Simulation summary

At the mBJ level, beta-Si3N4 [P63/m] (-1.6% biaxial strain in the (0001) plane) shows a calculated E_g^dir of 5.751 eV. Experiment gives unstrained Si3N4 (c (cubic), Fd-3m) a band gap of 4.8 eV.

According to HSE06@PBE, Cs2RbI3 [I4/mmm] (+3% uniaxial strain along [001]) has a calculated E_g^dir of 4.796 eV.

At the HSE06@PBE level, hexagonal GeSb4Te7 (remark: doubtful: the step to a band edge, which was taken from another method's bands, may not hold here) shows a calculated E_g^dir of 0.257 eV.

At the GLLB-SC level, rock salt CaS (at 3 GPa) shows a calculated E_g^dir of 5.309 eV. In experiments on CaS (Fm-3m) at ambient pressure, the smallest direct gap is 5.3 eV.

According to PBEsol, ScYAl2O6 (scandium yttrium aluminum oxide) [R3, No. 146] (on the lattice of ScInAl2O6) has a calculated E_g^dir of 4.930 eV.

At the HSE06@PBE level, BN [Fmm2, No. 42] (+2.4% biaxial strain in the (010) plane) shows a calculated E_g^dir of 5.759 eV. Experiment gives BN (hexagonal (h-BN), P63/mmc) a smallest direct gap of 6.4 eV (film, 300 K, photocurrent spectroscopy).

According to GW (G₀W₀@PBE), zinc-blende GeC [F-43m] (-1% biaxial strain in the (001) plane) has a calculated E_g^dir of 4.281 eV.

According to PBE, Mg2Pd3O8 (magnesium palladium oxide) [P6_3mc, No. 186] (+3.38% shear strain between [1-100] and [0001]) has a calculated E_g^dir of 0.792 eV.

According to r2SCAN+D3(BJ), PbCd2I6 (lead cadmium iodide) [R3m, No. 160] has a calculated E_g^dir of 2.704 eV.

According to TASK, ordered Si0.5Ge0.5 [P6_3/mmc, No. 194] has a calculated E_g^dir of 1.465 eV.

According to SCAN, ordered Ga0.75Al0.25As [Pm, No. 6] (+1.5% shear strain between [001] and [100]) has a calculated E_g^dir of 0.655 eV. In experiments on Ga0.75Al0.25As (alloy, F-43m), the band gap is 1.81 eV (film, 300 K, direct, reflectivity).

According to PBEsol, ScInAlN3 (scandium indium aluminum nitride) [Imm2, No. 44] has a calculated E_g^dir of 2.043 eV.

At the PBE0@PBE level, α-quartz-type GaAsO4 (+1.5% biaxial strain in the (11-20) plane) shows a calculated E_g^dir of 5.712 eV.

According to HSE06@PBE, phenacite-type Ge3N4 (-1.2% biaxial strain in the (0001) plane) has a calculated E_g^dir of 3.839 eV.

At the PBE0 level, YLuAl2O6 (yttrium lutetium aluminum oxide) [P-3m1, No. 164] shows a calculated E_g^dir of 6.553 eV.

At the r2SCAN+D3(BJ) level, Au2ScGaO4 (gold scandium gallium oxide) [P-3m1, No. 164] shows a calculated E_g^dir of 2.128 eV.